Simulation summary

| Compound | Symmetry | Case | Functional | Remark | Result | experiment |
|---|---|---|---|---|---|---|
| CaSn4Se6 | - | slab cut parallel to the (100) plane, film thickness ~9 Å, plane indexed on the ordered lattice, S replacing the outermost Se atoms | hybrid DFT (HSE06) | - | near-Fermi-level density of states (DOS, window half-width ≈ 0.2 eV) 0.373 states/eV per atom | - |
| YClBr2 | C2/m | sheet, 3 layers | PET-OMat-S+D3(BJ) (machine-learned potential) | - | cleaving energy 0.16 J/m2 | - |
| WMo3Se6Te2 | No. 8 | Se-site Br (BrSe) (site 6 of 6), 1 in every 12 substituted | HSE06+D3(BJ) | doubtful: it includes the strain energy of another functional's geometry | energy of substitution 1.27 eV | - |
| CaPdNiAl5 | No. 44 | (100) surface, 9.8 Å slab | hybrid DFT (HSE06) | - | near-Fermi-level density of states (DOS, window half-width ≈ 0.2 eV) 0.402 states/eV per atom | - |
| In3GaP4 | Pm | As substituting for P (site 3 of 4), 1 in 16 | hybrid DFT (HSE06) | - | calculated widest gap in the density of states around EF 1.358 eV; calculated HOMO-LUMO gap 1.358 eV | In0.75Ga0.25P (P63mc): band gap 1.6 eV (nanostructure, 10 K, photoluminescence assigned to band-to-band emission) |
| AgIn2Sn2 | No. 107 | (100) surface, 13.0 Å slab | DFT (LDA) | doubtful: it includes the strain energy of another functional's geometry | γ_surf 0.55 J/m2 | - |
| RhNi3 | No. 221 | (111) surface, 8.2 Å slab | DFT (PBEsol) | - | calculated energy gap 0.00 eV | - |
| Ge3N4 | No. 141 | Ge-site Nb (NbGe) (4-fold site), 1 in every 12 substituted | r²SCAN0 | doubtful: a hybrid seldom loses a moment, so this one has probably kept a false state from its start | calculated widest gap in the density of states around EF 3.084 eV; calculated HOMO-LUMO gap 0.000 eV; total spin moment ms of the cell 0.000 μB; largest atomic spin magnetic moment 0.001 μB | - |
| KNaLiRhH6 | No. 216 | - | DFT (PBEsol) | - | bulk elastic modulus 38 GPa | - |
| PtSnTe | No. 29 | (100) surface, 13.0 Å slab | PET-OMAD-S (machine-learned potential) | - | γ_surf 0.85 J/m2 | - |
| BaSr2Lu2O5Te | No. 107 | - | hybrid DFT (HSE06) | - | calculated energy gap 3.18 eV | - |
| SnPtO4 | No. 65 | (010) surface, 9.9 Å slab | HISS+SOC | - | ionization energy 7.61 eV | - |
| SrAl4O7 | No. 15 | - | DFT (LDA) | - | calculated widest gap in the density of states around EF 3.699 eV; calculated HOMO-LUMO gap 3.699 eV | SrAl4O7 (C2/c): optical gap 5.11 eV (powder, doped with 15% Dy3+, combustion synthesis, UV absorption) |
| tetradymite-type Sb2SeTe2 | - | Sb-site Al (AlSb), 12.5% Al doping | r²SCAN+rVV10 | - | cell parameter a 4.180 Å; c-axis lattice parameter 30.23 Å; mean dopant–neighbour distance over the 6 closest atoms 2.740 Å; relative change in volume per atom -1.567 % | - |
| Si2S3Se | Cm | - | r²SCAN+D3(BJ) | - | calculated widest gap in the density of states around EF 2.829 eV; calculated HOMO-LUMO gap 2.829 eV | - |
| cubic double perovskite Sr2AlNbO6 | - | Nb-site Zr (ZrNb), 1 in every 4 substituted | PET-OMat-S+D3(BJ) (machine-learned potential) | - | energy of substitution -0.81 eV | - |
| Ru5Co4Ni | No. 83 | - | DFT (PBEsol) | - | E_f 0.16 eV/atom | - |
| LaZrSi | P4/nmm | (100) surface, 4.3 Å film | hybrid DFT (HSE06) | - | near-Fermi-level density of states (DOS, window half-width ≈ 0.2 eV) 0.914 states/eV per atom | - |
| Nb3V2N5 | No. 187 | N-site P (P_N) (next to 3 Nb and 3 V), 1 in every 20 substituted | DFT (PBEsol) | - | near-Fermi-level density of states (DOS, window half-width ≈ 0.4 eV) 0.218 states/eV per atom | - |
| La2NiRuO6 | No. 14 | Ni-site Sb (SbNi), 1 in every 4 substituted | DFT (r2SCAN) | - | total spin moment ms of the cell 11 μB; largest atomic spin magnetic moment 1.654 μB | - |
| VPd2Au2 | No. 139 | neutral Pd vacancy (Vac_Pd), 25-atom supercell | DFT (PBEsol) | - | near-Fermi-level density of states (DOS, window half-width ≈ 0.4 eV) 0.793 states/eV per atom | - |
| Ti2Ni2GeSi | No. 26 | (010) surface, 14.0 Å slab | hybrid DFT (HSE06) | - | vacuum work function 3.82 eV | - |
| InAlPSb | P3m1 | (11-20) surface, 6.3 Å film | hybrid DFT (HSE06) | - | γ_surf 0.48 J/m2 | - |
| Sc3Pd2Al3Si | No. 189 | (10-10) surface, 6.1 Å slab | r²SCAN+SOC | doubtful | near-Fermi-level density of states (DOS, window half-width ≈ 0.2 eV) 0.732 states/eV per atom | - |